| formula | symmetry | system | functional | result | expt. |
|---|---|---|---|---|---|
| ordered Sc0.8In0.2N(100) surface | I4/m | 7.2 Å thick film | DFT (PBE) | electron affinity 2.27 eV | - |
| B2 cobalt aluminide(110) surface | - | 12.0 Å thick film | revPBE | D(E) averaged from about 0.2 eV below to about 0.2 eV above EF 0.497 states/eV per atom | - |
| beta-TaNO(010) surface | P21/c | 10.1 Å thick film | HSE06@PBE | theoretical lowest direct band-gap energy E_dir 1.690 eV | bulk TaNO (P21/c): smallest direct gap 2.67 eV (powder, optical) |
| rhombohedral indium oxide(0001) surface | - | 9.7 Å thick film | PBE+D3 | ionization energy 6.67 eV | In2O3 (Ia-3): ionisation energy 8.15 eV |